DFT results

Compound  Space group  System  Method  Remark  Result  measured
CuAu-ordered Ga2AsSb  -  -  DFT (r2SCAN)  -  formation energy -0.31 eV per atom  -
Cr2GaC MAX phase  P63/mmc  -  PW91  -  N(E) within ~0.2 eV of E_F 0.820 states/eV per atom  -
PbSiCSn  Pmm2, No. 25  under uniaxial strain of -2% in the [010] direction  rev-vdW-DF2  -  N(E) within ~0.2 eV of E_F 0.262 states/eV per atom; mean carrier speed at the Fermi energy 9.047 10⁵ m/s; σ (uniaxial, tension positive) -1.920 GPa  -
SrHfO3  Cmcm  -  PBE0@PBE  -  calculated minimum vertical band gap 6.559 eV  SrHfO3 (Pnma): band gap = 6.1 eV (film, spectroscopic ellipsometry)
WMoS3Se  P3m1, No. 156  +2% (0001) biaxial strain  PBE+D3(BJ)  -  length of lattice vector a 3.243 angstrom; c lattice constant 24.36 angstrom; crystallographic density D_x 6.808 g/cm3; ⟨d_NN⟩ 2.449 angstrom; minimum first-shell distance around W 2.427 angstrom; largest W–ligand distance in the first coordination shell 2.428 angstrom  -
WSe2  -  sheet, +2% biaxial strain in its plane  DFT-PBE  without LO-TO splitting  maximum zone-center phonon frequency (no LO-TO splitting) 294 cm⁻¹  -
W2Mo2SSe7  Pm, No. 6  +4.5% (001) biaxial strain  PBE+D3(BJ)  -  electron effective mass m* 0.55 m_0  -
LuZn3PAs2  P-6m2  -  PBE0@PBE  -  calculated bandgap energy 2.14 eV  -